| Crystal | Space group | Theory | Remark | Volume [Å³/atom] | expt. |
|---|---|---|---|---|---|
| CrVO4-type InPO₄ | Cmcm | OFR2 | doubtful: it relaxed to a cell whose proportions differ from the given one's by over 8% | 11.4 | volume 11.75 Å³/atom (diffraction) |